DFT results

* NiSi2 (Fm-3m): optB88-vdW wavenumber of the lowest-lying optical phonon at the Brillouin zone centre (negative if imaginary) 284.2 cm⁻¹
* ThSi2 (P6/mmm): PET-OMat-S (machine-learned potential) ΔH_f -0.62 eV per atom [measured: formation enthalpy = -174.1 kJ/mol (hexagonal, 298 K)]
* Sn₂GeSe₆ (P3̄1m, no. 162), ε_biax = +2.4% in the (0001) plane, all other strains zero: r²SCAN+D3(BJ) (remark: without LO-TO splitting) highest optical phonon frequency at Γ 255 cm⁻¹
* MoSeTe (P6̄m2, no. 187), ε_biax = -4.5% in the (0001) plane, all other strains zero: GW (G0W0@PBE) theoretical energy gap 0.69 eV
* Pb₃C₂Ge (P3m1, no. 156), uniaxial [0001] strain of +4.5%: r²SCAN+rVV10 D(E) averaged from about 0.2 eV below to about 0.2 eV above E_F 0.285 states/eV per atom
* MgSnO₂ (P4/nmm, no. 129): r²SCAN+rVV10 cell volume per atom 14.4 A^3/atom
* ordered Si₀.₃₇₅Ge₀.₆₂₅ (Pmm2, no. 25): r²SCAN unit-cell edge length a 3.947 Å, unit-cell edge length b 7.892 Å, c 5.566 Å, volumetric mass density 4.285 g/cm3, ⟨d_NN⟩ 2.395 Å, minimum first-shell distance around Ge 2.405 Å
* ordered PbS₀.₅Se₀.₅ (C2/m, no. 12): PET-MAD-S 1.6 (machine-learned potential) bulk elastic modulus 52 GPa
* AgAu₂ (Cmcm, no. 63), (001) biaxial strain, ε = -0.5%: vdW-DF2 theoretical energy gap 0.00 eV
* zirconium monosilicide (P6₃/mmc, no. 194): PBEsol cell volume per atom 23.9 A^3/atom [measured: ZrSi (Cmcm): volume = 17.49 Å³/atom (diffraction)]
* low cristobalite (silicon(IV) oxide), applied [110]–[001] shear of +2.25%: non-SCC DFTB (tight binding) energy difference ΔE with respect to the unstrained lattice 1.514 meV per atom, τ 1.599 GPa
* YSc₂AlN₄ (Cm, no. 8): r²SCAN+rVV10 theoretical energy gap 0.80 eV
* Mg₂TiGeO₆ (R3, no. 146), ε = +1% along [0001], all other strain components zero: LDA electron band mass 1.38 m_0
* Be₃CdS₂Se₂ (R3m, no. 160), cell parameters taken from Be₃ZnS₂Se₂: PBEsol harmonic average of the effective mass of holes over crystal directions 0.498 m_0
* GaBP₂ (P4̄m2, no. 115): PBE wavenumber of the lowest-lying optical phonon at the Brillouin zone centre (negative if imaginary) 167.8 cm⁻¹
* Ag₂Mg₂CS (P4mm, no. 99): HSE06@PBE theoretical E_g^dir 1.122 eV